At the PBE level, Zn5S3Se2 (R3m) (at 1 GPa) shows an electron effective mass of 0.15 m_e.
At the SevenNet-l3i5 (machine-learned potential) level, Zr2Pb3O7 (I4/mmm, No. 139) (remark: without LO-TO splitting) shows a highest zone-center phonon of 665 cm-1.
At the SevenNet-l3i5 (machine-learned potential) level, NiPd (R-3m, No. 166) (-0.5% strain applied along the [11-20] axis) shows an energy relative to the unstrained cell of 0.170 meV/atom and a uniaxial stress, positive in tension of -0.823 GPa.
At the PBEsol level, SiGe (R-3m) (remark: without LO-TO splitting) shows a highest zone-center phonon of 467 cm-1. Experimentally, Si0.5Ge0.5 (diamond-type random alloy, Fd-3m) has a highest zone-centre phonon of 490 cm⁻¹ (film, 300 K, Raman scattering).
At the PBE level, ordered In0.5Ga0.5AlS3 (R3, No. 146) shows a hole mass (harmonic mean over directions) of 0.677 m_e.
According to PBEsol, Fe4Ba2P3Br3 (Amm2, No. 38) (+3% strain along [100], no Poisson relaxation) (remark: doubtful) has an energy relative to the unstrained cell of 5.069 meV/atom.
At the PBE level, Y6AlC2Pb (P4/mmm, No. 123) (-3% biaxial (001) strain at constant perpendicular cell length) shows a density of states at the Fermi level of 0.297 states/eV per atom.
At the SevenNet-l3i5 (machine-learned potential) level, Cu2CdO3 (P3m1, No. 156) shows a volume of 13 Å³/atom.
According to GFN1-xTB (tight binding), NiCo2RuSi8 (P2/m, No. 10) (biaxial ε∥ = +1%, (001) plane) has a volume of 15 Å³/atom.
At the r2SCAN level, Sn7Ge2Si7 (P3m1) shows a volume of 26 Å³/atom.
According to PBE, MnMo4Si3 (I4/mcm, No. 140) has a lattice constant a of 9.574 Å and a lattice constant c of 4.842 Å.
According to LDA, ordered CrSe0.5Te0.5 (Pmn21, No. 31) (+2.4% strain applied along the [100] axis) has a magnetic moment of 0.0 μB/atom.
At the PBEsol level, CoFeMn (I4mm, No. 107) (-2% strain applied along the [110] axis) (remark: doubtful) shows a lattice constant a of 2.411 Å, a lattice constant c of 10.48 Å, a density of 9.256 g/cm³, a mean distance to the nearest neighbour of 2.407 Å, a shortest distance from Co to its first shell of neighbours of 2.406 Å and a longest distance from Co to its first shell of neighbours of 2.473 Å.
According to PBEsol, an ultrathin sheet of BN (isotropic in-plane strain of +1.5%) has an energy relative to the unstrained cell of 12.29 meV/atom and a mean in-plane stress, positive in tension of 5.055 N/m.
At the AM05 level, Pd3Co5Si2Ge2 (Pmm2, No. 25) shows a magnetic moment of 0.1 μB/atom.
At the PBEsol level, VZrHfN3 (P-3m1, No. 164) (P-3m1 atomic arrangement with 33% mixed pairs) (remark: doubtful: it includes the strain energy of another functional's geometry) shows a formation energy of -1.7 eV/atom.
At the r2SCAN level, Hf2FeLiO6 (Amm2, No. 38) (remark: not the ground state) shows a largest spin moment on one atom of 3.697 μB.
At the BLYP level, CuCoFe2 (I4/mmm, No. 139) (remark: doubtful: it includes the strain energy of another functional's geometry) shows a formation energy of 0.1 eV/atom.
According to PET-MAD-S 1.6+D3(BJ) (machine-learned potential), ScAuI4 (C2/m, No. 12) (remark: without LO-TO splitting) has a highest zone-center phonon of 234 cm-1.
According to MACE-MPA-0 (machine-learned potential), SnCuAg (P3m1, No. 156) has an elastic constant C44 of 14.09 GPa, a Poisson's ratio (Hill average) of 0.415, a longitudinal speed of sound in a polycrystal of 3.075 km/s, a transverse speed of sound in a polycrystal of 1.170 km/s and an elastic Debye temperature of 148.0 K.
According to HSE06@PBE, ZnGeO2 (P4/nmm, No. 129) has a calculated smallest direct gap of 3.027 eV.
According to r2SCAN, MoTaZr2C4 (C2/m, No. 12) (biaxial ε∥ = -1.5%, (100) plane) has a lattice constant a of 10.80 Å, a lattice constant b of 3.162 Å, a lattice constant c of 5.485 Å, a density of 9.127 g/cm³, a mean distance to the nearest neighbour of 2.235 Å and a shortest distance from C to its first shell of neighbours of 2.212 Å.
At the rev-vdW-DF2 level, Li2S (P42/mnm, No. 136) shows an electron effective mass of 0.48 m_e.
According to PET-OMAD-S (machine-learned potential), Al3P2As (P-3m1) has a formation energy of -0.3 eV/atom.